{"formula": "Hf2TaC3", "sg": "P-3m1", "xc": "DFT-PBEsol", "cell length a [Å]": 3.214, "unit-cell parameter c [Å]": 7.891}
{"formula": "Ga4RuLi", "sg": "P4/mmm, tetragonal", "xc": "DFT-PBE", "cell length a [Å]": 4.408, "unit-cell parameter c [Å]": 5.374}
{"formula": "AlRuTi2", "sg": "P4/mmm, tetragonal", "case": "substitutional gallium on the aluminum site, dopant: Ga, 12.5%", "xc": "DFT-PBEsol", "remark": "doubtful: differences from other cells or methods may come from unequal k-meshes, smearings or other settings", "cell length a [Å]": 4.217, "unit-cell parameter c [Å]": 3.321}
{"formula": "ZrTiVN3", "sg": "P3m1", "xc": "DFT-PBEsol", "cell length a [Å]": 3.040, "unit-cell parameter c [Å]": 7.375}
{"formula": "FeSi-type RuSi", "sg": "P213, cubic", "experimental value": "a = 4.73 Å (FeSi type (B20)), density = 8.25 g/cm³ (FeSi type)", "xc": "DFT-PBE", "cell length a [Å]": 4.739, "mass per unit volume [g cm⁻³]": 8.058, "average nearest-neighbor distance [Å]": 2.400, "smallest interatomic separation [Å]": 2.400}
{"formula": "HfSn3O8", "sg": "C2/m", "xc": "DFT-PBE", "cell length a [Å]": 9.680, "lattice parameter b [Å]": 6.488, "unit-cell parameter c [Å]": 4.841, "interaxial angle β in the conventional cell [°]": 90.17}
{"formula": "ordered Sc0.75Al0.25N", "sg": "C2/m, monoclinic", "xc": "DFT (r2SCAN)", "cell length a [Å]": 10.31, "lattice parameter b [Å]": 3.113, "unit-cell parameter c [Å]": 5.415, "mass per unit volume [g cm⁻³]": 4.223, "average nearest-neighbor distance [Å]": 2.166, "interaxial angle β in the conventional cell [°]": 99.63}
{"formula": "bunsenite (NiO)", "case": "substitutional copper on the nickel site, dopant: Cu, 25%", "xc": "DFT-PBE", "remark": "not the ground state", "cell length a [Å]": 4.223, "average of the 6 shortest interatomic distances from the doping site [Å]": 2.111, "per-atom volume change ΔV/V0 [%]": 0.691}
{"formula": "RuReTa2", "sg": "Fm-3m, cubic", "xc": "DFT-PBE", "cell length a [Å]": 6.372, "mass per unit volume [g cm⁻³]": 16.67, "average nearest-neighbor distance [Å]": 2.759, "smallest interatomic separation [Å]": 2.759}
{"formula": "Mg3Zn2O5", "sg": "R-3m", "case": "Br substituting for O (site 1 of 3), 1 in 20", "xc": "DFT-PBE", "cell length a [Å]": 3.086, "unit-cell parameter c [Å]": 38.04, "average of the 6 shortest interatomic distances from the doping site [Å]": 2.467, "per-atom volume change ΔV/V0 [%]": 6.341}
{"formula": "ordered Hf0.25Zr0.5Ti0.25N", "sg": "P2/m, monoclinic", "case": "substitutional molybdenum on the zirconium site (site 2 of 2), 1 out of 8", "xc": "DFT (r2SCAN)", "cell length a [Å]": 5.446, "lattice parameter b [Å]": 3.170, "unit-cell parameter c [Å]": 5.520, "average of the 6 shortest interatomic distances from the doping site [Å]": 2.287, "per-atom volume change ΔV/V0 [%]": -1.075}
{"formula": "ordered Zr0.25Ti0.75O2", "sg": "Pm, monoclinic", "case": "substitutional vanadium on the titanium site (site 1 of 3), 1 out of 6", "xc": "DFT-PBEsol", "cell length a [Å]": 6.027, "lattice parameter b [Å]": 3.785, "unit-cell parameter c [Å]": 9.135, "average of the 5 shortest interatomic distances from the doping site [Å]": 1.860, "per-atom volume change ΔV/V0 [%]": -0.950}
{"formula": "gamma′-Fe4N", "sg": "Pm-3m, cubic", "experimental value": "a = 3.795 Å (antiperovskite, bulk), density = 7212 kg/m³, or 7.212 g/cm³ (E2_1 cubic)", "xc": "DFT-PBE", "cell length a [Å]": 3.792, "mass per unit volume [g cm⁻³]": 7.227, "average nearest-neighbor distance [Å]": 2.053, "mean bond length at the N site for 6-fold coordination [Å]": 1.896}
{"formula": "ordered W0.5Mo0.5PCl", "sg": "P3m1, trigonal", "xc": "PBE+D3(BJ)", "cell length a [Å]": 3.124, "unit-cell parameter c [Å]": 12.37}
{"formula": "ordered GaTe0.25Se0.75", "sg": "P3m1, trigonal", "case": "substitutional bismuth on the tellurium site, 1 out of 4", "xc": "PBE+D3(BJ)", "cell length a [Å]": 3.836, "unit-cell parameter c [Å]": 16.20, "average of the 3 shortest interatomic distances from the doping site [Å]": 2.740, "per-atom volume change ΔV/V0 [%]": -0.197}
{"formula": "Zn2SSe", "sg": "R3m", "case": "P substituting for S, 14.3% P", "xc": "DFT-PBEsol", "cell length a [Å]": 3.877, "unit-cell parameter c [Å]": 19.17, "average of the 4 shortest interatomic distances from the doping site [Å]": 2.291, "per-atom volume change ΔV/V0 [%]": -0.003}
{"formula": "GeSiN2O", "sg": "Cm, monoclinic", "case": "substitutional sulfur on the nitrogen site (next to 1 Ge and 2 Si), dopant: S, 25%", "xc": "DFT-PBEsol", "cell length a [Å]": 6.304, "lattice parameter b [Å]": 9.326, "unit-cell parameter c [Å]": 5.131, "average of the 3 shortest interatomic distances from the doping site [Å]": 2.294, "per-atom volume change ΔV/V0 [%]": 16.16}
{"formula": "Sb2STe2", "case": "substitutional silicon on the antimony site (5-fold site) in a sheet, 1 out of 12", "xc": "DFT-PBE", "cell length a [Å]": 4.131, "lattice parameter b [Å]": 15.09, "thickness between the outermost atoms [Å]": 7.173, "average of the 5 shortest interatomic distances from the doping site [Å]": 2.808, "relative variation of the area per atom [%]": -0.271}
{"formula": "Sc2Ge2Te5", "sg": "P-3m1", "xc": "rev-vdW-DF2", "cell length a [Å]": 4.168, "unit-cell parameter c [Å]": 17.07}
{"formula": "GeSb2Se2Te2", "sg": "R3m, rhombohedral", "case": "substitutional zinc on the antimony site (next to 6 Se), 1 out of 8", "xc": "rVV10", "cell length a [Å]": 4.183, "unit-cell parameter c [Å]": 40.91, "average of the 6 shortest interatomic distances from the doping site [Å]": 2.967, "per-atom volume change ΔV/V0 [%]": -1.424}
{"formula": "rock-salt ZrC", "sg": "Fm-3m", "experimental value": "a = 4.7 Å", "xc": "DFT-PBEsol", "cell length a [Å]": 4.664}
{"formula": "Cu6Sr2P5", "sg": "I4/mmm, tetragonal", "experimental value": "a = 4.116, c = 24.649 Å (293 K, diffraction)", "xc": "DFT-PBE", "cell length a [Å]": 4.113, "unit-cell parameter c [Å]": 24.76, "mass per unit volume [g cm⁻³]": 5.641, "average nearest-neighbor distance [Å]": 2.504, "smallest interatomic separation [Å]": 2.340}
{"formula": "AgScGe", "sg": "P-62m, hexagonal", "case": "substitutional gallium on the germanium site (next to 3 Ag and 6 Sc), 1 out of 9", "xc": "DFT-PBEsol", "cell length a [Å]": 6.821, "unit-cell parameter c [Å]": 3.996, "average of the 9 shortest interatomic distances from the doping site [Å]": 2.762, "per-atom volume change ΔV/V0 [%]": 0.220}
{"formula": "ordered Hf0.5Zr0.5O2", "sg": "P-4m2, tetragonal", "case": "substitutional copper on the zirconium site, 1 out of 4", "xc": "DFT-PBE", "cell length a [Å]": 3.623, "unit-cell parameter c [Å]": 5.105, "average of the 4 shortest interatomic distances from the doping site [Å]": 1.968}
{"formula": "inverse spinel SnCd2O4", "sg": "Imma, orthorhombic", "case": "substitutional nitrogen on the oxygen site (next to 3 Cd and 1 Sn), 1 out of 16", "xc": "DFT-PBE", "cell length a [Å]": 6.500, "lattice parameter b [Å]": 6.549, "unit-cell parameter c [Å]": 9.591, "average of the 4 shortest interatomic distances from the doping site [Å]": 2.194, "per-atom volume change ΔV/V0 [%]": 0.254}
{"formula": "Sn3N4", "sg": "P31c", "case": "C substituting for N (site 4 of 4), 1 in 16", "xc": "DFT (r2SCAN)", "cell length a [Å]": 9.151, "unit-cell parameter c [Å]": 6.582, "average of the 3 shortest interatomic distances from the doping site [Å]": 2.111, "per-atom volume change ΔV/V0 [%]": 0.652}
{"formula": "CuY", "sg": "Pm-3m, cubic", "experimental value": "a = 3.476 Å", "xc": "DFT-PBEsol", "cell length a [Å]": 3.424, "mass per unit volume [g cm⁻³]": 6.308, "average nearest-neighbor distance [Å]": 2.965, "mean bond length at the Y site for 8-fold coordination [Å]": 2.965}
{"formula": "ordered MoS0.5SeTe0.5", "sg": "P3m1, trigonal", "case": "biaxially strained by +1.6% in the (0001) plane", "xc": "PBE+D3(BJ)", "cell length a [Å]": 3.349, "unit-cell parameter c [Å]": 12.74}
{"formula": "CdZn3S4", "sg": "P3m1", "case": "Sb substituting for Cd, 1 in 4", "xc": "DFT-PBE", "cell length a [Å]": 3.901, "unit-cell parameter c [Å]": 13.26, "average of the 4 shortest interatomic distances from the doping site [Å]": 2.691, "per-atom volume change ΔV/V0 [%]": 1.254}
{"formula": "BaB6", "sg": "Pm-3m, cubic", "case": "substitutional cesium on the barium site, 1 out of 4", "xc": "DFT (r2SCAN)", "cell length a [Å]": 4.287, "average of the 24 shortest interatomic distances from the doping site [Å]": 3.156, "per-atom volume change ΔV/V0 [%]": 1.307}
{"formula": "InGa2AsSb2", "sg": "I-4m2", "case": "Hf substituting for In, 1 in 5", "xc": "DFT (r2SCAN)", "cell length a [Å]": 4.304, "unit-cell parameter c [Å]": 18.77, "average of the 4 shortest interatomic distances from the doping site [Å]": 2.772, "per-atom volume change ΔV/V0 [%]": 0.999}
{"formula": "PdFe", "sg": "R-3m, rhombohedral", "case": "substitutional platinum on the iron site, 1 out of 16", "xc": "DFT-PBE", "cell length a [Å]": 2.720, "unit-cell parameter c [Å]": 13.11, "average of the 12 shortest interatomic distances from the doping site [Å]": 2.743, "per-atom volume change ΔV/V0 [%]": 0.816}